| formula | space group | case | measured | theory | remark | result |
|---|---|---|---|---|---|---|
| Mg<sub>3</sub>ZnGa<sub>4</sub> (100) surface | Immm | thickness t = 6.0 Å | - | MACE-MPA-0 (machine-learned potential) | - | surface energy σ 0.5 J m-2 |
| TlOCl | - | bromine on the chlorine site (Br<sub>Cl</sub>) in a sheet, 1/8 substitution | - | PBEsol | doubtful | valence band maximum below the vacuum level 7.4 eV |
| CuSO4 | P-42c | Cl substituting for O, 1 in 16 | - | vdW-DF | doubtful: it includes the strain energy of another functional's geometry | substitution energy 0.6 eV |
| AsSeCl | P3m1 | - | - | TASK | - | effective mass of electrons 0.35 mₑ |
| Ba<sub>3</sub>Pd<sub>2</sub>Cu<sub>2</sub> | C2/m | - | - | PBEsol | without LO-TO splitting | highest optical phonon frequency at Γ 171 cm^-1 |
| NbZn<sub>2</sub>Al | P4/mmm | neutral interstitial nitrogen atom (N<sub>i</sub>), pure-element reservoirs, 32-atom supercell | - | vdW-DF-cx | doubtful: it includes the strain energy of another functional's geometry | formation energy E<sub>f</sub> 0.3 eV |
| BaMg<sub>6</sub>Au<sub>4</sub> | P-6m2 | - | - | PET-OMAD-S (machine-learned potential) | - | formation energy -0.5 eV atom⁻¹ |
| BaSrTl2I6 | R3 | Te substituting for I (site 1 of 2), 8.33% Te | - | r2SCAN | - | lattice parameter a 8.676 angstrom; c-axis length 22.95 angstrom; mean distance between the dopant and its 4 nearest neighbours 3.331 angstrom; change in average atomic volume -1.606 % |
| Bi3AsTe3 | P21/m | (010) surface, 4.3 Å film | - | PBEsol | - | EA 4.3 eV |
| Pb<sub>2</sub>SO<sub>4</sub>F<sub>2</sub> | C2/c | - | a = 14.242 Å (single crystal, single-crystal X-ray diffraction, on the paper's own axes), density 6.96 g/cm³ (grandreefite, single crystal, calculated from X-ray cell) | HSE06 | - | lattice parameter a 14.39 angstrom; b-axis lattice constant 4.466 angstrom; c-axis length 8.694 angstrom; density 6.838 g/cm3; average nearest-neighbor distance ⟨d<sub>NN</sub>⟩ 1.911 angstrom; β (conventional cell) 107.6 degrees |
| hexagonal InGaO<sub>3</sub> | P6<sub>3</sub>/mmc | rhodium on the indium site (Rh<sub>In</sub>), 1/6 substitution | - | PET-OMat-S (machine-learned potential) | - | substitution energy 2.2 eV |
| MgRh2Bi4 | R-3m | (10-11) surface, 3.9 Å film | - | HISS | - | calculated band-gap energy 0.0 eV |
| Hf<sub>4</sub>CN (100) surface | I4<sub>1</sub>md | thickness t = 11.3 Å | - | PBEsol | - | surface energy σ 2.5 J m-2 |
| AgCuAl<sub>2</sub> | P3m1 | - | - | HSE06 | - | density of states N(E) averaged over approximately E<sub>F</sub> ± 0.4 eV 0.245 states/eV per atom |
| InNbO<sub>4</sub> | C2 | - | - | r2SCAN | - | effective mass of electrons 2.92 mₑ |
| PdB<sub>11</sub>Si<sub>4</sub> | P1 | near configuration | - | HSE06 | doubtful: it includes the strain energy of another functional's geometry | pair binding energy (negative = bound) -4.885 eV |
| Ca2LaAg2Ge2 | R-3m | (11-20) surface, 11.4 Å film | - | r2SCAN | - | density of states N(E) averaged over approximately E<sub>F</sub> ± 0.2 eV 0.447 states/eV per atom |
| PbO | P6<sub>3</sub>mc | 2D sheet, 1-layer | - | TASK | - | effective mass of electrons 0.59 mₑ |
| KNaTiF6 | P312 | neutral Cu interstitial, 27-atom cell, from the pure elements | - | LDA | doubtful: it includes the strain energy of another functional's geometry | formation energy E<sub>f</sub> 3.0 eV |
| Hf4Ti2Al3C3 | C2/c | N substituting for C (site 2 of 2), 1 in 6 | - | r²SCAN-L | - | density of states N(E) averaged over approximately E<sub>F</sub> ± 0.4 eV 0.358 states/eV per atom |
| RhPO5 | C2/c | neutral O vacancy (site 2 of 3), 28-atom cell, from the pure elements | - | SevenNet-l3i5 (machine-learned potential) | - | formation energy E<sub>f</sub> 1.1 eV |
| Mg<sub>4</sub>IrZn | I4/m | rhodium on the iridium site (Rh<sub>Ir</sub>), 1/10 substitution | - | PET-OMAD-S (machine-learned potential) | - | substitution energy -0.2 eV |
| Ca2MgPt7P3 | I-4m2 | neutral Ca vacancy, 26-atom cell, from the pure elements | - | MS-B86bl | doubtful: it includes the strain energy of another functional's geometry | formation energy E<sub>f</sub> 3.8 eV |
| Hg<sub>2</sub>Zn<sub>2</sub>S<sub>3</sub>Se | Pm | neutral zinc monovacancy (V<sub>Zn</sub>) (next to 3 S and 1 Se), pure-element reservoirs, 32-atom supercell | - | r2SCAN | - | formation energy E<sub>f</sub> 3.7 eV |